DFT results

compound  space group  system  method  remark  result  lab value
1T-CrTe2  -  -  revPBE  -  total magnetic moment per atom 0.81 μB per atom  saturation moment per atom 0.5667 μB
LuRuS2  R-3m  (11-20) surface, 7.7 Å film  DFT (PBE)  -  ⟨dNN⟩ 2.432 Å; height difference between the highest and lowest nuclei in the film 5.918 Å; shortest interatomic contact 2.325 Å  -
monoclinic Sr2CN2Cl2  #12  (010) facet, film 4.2 angstroms in thickness  DFT (PBEsol)  -  ⟨dNN⟩ 2.045 Å; height difference between the highest and lowest nuclei in the film 2.442 Å; shortest interatomic contact 1.236 Å  -
rhombohedral Al2O3  #160  neutral vacancy on the aluminum sublattice (5-fold site), supercell size: 35 atoms, chemical potential limit: O-rich  SevenNet-0 (machine-learned potential)  -  defect formation energy 3.33 eV  -
AgGaS2  -  (110) film, about 8 Å thick (on the ordered crystal's own axes), with Se for the outermost S  DFT (PBE)  -  CBM depth below vacuum 4.18 eV  -
monoclinic MnHfBe24  #12  -  DFT (PBE)  -  electronic density of states near the Fermi level (within about 0.4 eV) 0.207 states/eV per atom; near-EF spin polarization -1.32 %; maximum local spin moment 2.393 μ_B  -
orthorhombic CaI2  #58  (001) facet, film 4.5 angstroms in thickness  HSE06@PBE  -  CBM depth below vacuum 2.24 eV  -
Ta3Mn3Sb2  Pmm2  -  DFT (PBEsol)  -  total magnetic moment per atom 0.69 μB per atom  -
Ag  -  -  rev-vdW-DF2  -  electronic density of states near the Fermi level (within about 0.4 eV) 0.286 states/eV per atom; Hill-averaged shear modulus GH 29.90 GPa; Hill-averaged Young's modulus 81.40 GPa; elastic constant C11 119.1 GPa; elastic constant C12 87.17 GPa; elastic constant C44 45.47 GPa  shear modulus 28 GPa (approximate), Young's modulus 75.8 GPa (fcc), C11 124 GPa (single crystal, 300 K), C12 93.4 GPa (single crystal, 293 K), C44 46.1 GPa (single crystal)
tetragonal Ni2MgO4  #88  -  DFT (PBEsol)  -  a-axis lattice constant 5.841 Å; cell length c 8.072 Å  -
InSb3Te6  -  freestanding sheet  HSEsol  -  calculated widest DOS gap near the Fermi level EF 0.567 eV; calculated E_LUMO − E_HOMO 0.567 eV  -
orthorhombic AlGaAsSb  #25  lead at the gallium position, on 1 of 8 sublattice sites  DFT (PBEsol)  -  substitutional energy 1.23 eV  -
hexagonal ordered GaSe0.5S0.5  #187  silicon at the gallium position (next to 1 Ga and 3 Se), on 1 of 16 sublattice sites  PBE+D3(BJ)  -  substitutional energy 1.65 eV  -
As2Se3  -  neutral selenium-on-arsenic antisite (6-fold site) in a sheet, supercell size: 30 atoms, chemical potential limit: As-rich  PET-OMat-S (machine-learned potential)  -  defect formation energy 1.35 eV  -
orthorhombic NbTa5C2N4  #44  -  DFT (PBE)  -  electronic density of states near the Fermi level (within about 0.4 eV) 0.236 states/eV per atom; Ta3CN2–Nb3CN2 mixing energy (Amm2 endmembers as reference) -5.131 meV/atom  -
O2-type CoLiO2  -  -  DFT (PBEsol)  -  heat of formation -1.56 eV per atom  CoLiO2 (R-3m): formation enthalpy -679.6 kJ/mol (powder, 300 K)
rhombohedral AlCoO3  #148  (0001) facet, film 8.6 angstroms in thickness  DFT (PBEsol)  -  CBM depth below vacuum 5.57 eV  -
IrPtGeSi  Pmc21  -  MACE-MPA-0 (machine-learned potential)  -  mean atomic volume 15.5 A^3/atom  -
SnGe2  P3m1  -  DFT (PBE)  -  a-axis lattice constant 4.289 Å; cell length c 10.52 Å  -
TiSi  Cmmm  (100) surface, 9.0 Å film  r²SCAN+rVV10  doubtful: it includes the strain energy of another functional's geometry  specific surface energy 1.84 J/m²  -
tetragonal Y3La5O8H8  #115  -  MACE-MPA-0 (machine-learned potential)  -  heat of formation -2.35 eV per atom  -
zinc-blende GaSb  F-43m  (110) surface, 17.6 Å film  TPSS  -  valence band maximum below the vacuum level 4.46 eV  ionisation energy 4.91 eV ((110) face)
orthorhombic ordered NiGe0.5Si0.5  #31  (010) facet, film 5.4 angstroms in thickness  DFT (PBE)  -  work function φ 4.71 eV  -
rhombohedral Al2In3Sc2N7  #160  oxygen at the nitrogen position (site 2 of 7), with 14.3% oxygen  DFT (r2SCAN)  -  calculated widest DOS gap near the Fermi level EF 0.675 eV; calculated E_LUMO − E_HOMO 0.000 eV  -
rhombohedral CdCs2S2O6  #166  -  DFT (PBEsol)  -  heat of formation -1.62 eV per atom  -
monoclinic ordered Ta0.6Nb0.4C  #12  neutral vacancy on the tantalum sublattice (site 2 of 2), 30-atom host supercell, chemical potentials taken from the elemental phases  rev-vdW-DF2  doubtful: it includes the strain energy of another functional's geometry  defect formation energy 4.38 eV  -
monoclinic Sn8AuPd  #5  bismuth at the tin position (site 1 of 2), on 1 of 24 sublattice sites  MACE-MPA-0 (machine-learned potential)  -  substitutional energy 0.14 eV  -
trigonal AlGaCu2O4  #164  (11-20) facet, film 7.4 angstroms in thickness  hybrid DFT (HSE06)  -  calculated band gap Eg 2.29 eV  bulk CuAl0.5Ga0.5O2 (alloy, R-3m): band gap 2.84 eV (optical absorption)
antifluorite Na2Se  Fm-3m  (110) surface, 4.8 Å film  DFT (PBE)  -  specific surface energy 0.31 J/m²  -
tetragonal Cr2ZnO4  #141  phosphorus at the oxygen position, on 1 of 16 sublattice sites  DFT (r2SCAN)  -  a-axis lattice constant 5.986 Å; cell length c 8.338 Å; mean dopant–neighbour distance over the 4 closest atoms 2.247 Å; relative variation of the volume per atom 3.840 %  -
tetragonal NiCoFe  #107  -  DFT (PBEsol)  -  electronic density of states near the Fermi level (within about 0.2 eV) 1.140 states/eV per atom; mean magnitude of the group velocity on the Fermi surface 2.621 10⁵ m/s; near-EF spin polarization -65.26 %; maximum local spin moment 2.472 μ_B  -
Li3Ga2AlO6  C2/m  (010) surface, 13.0 Å film  MACE-MPA-0+D3(BJ) (machine-learned potential)  -  specific surface energy 1.99 J/m²  -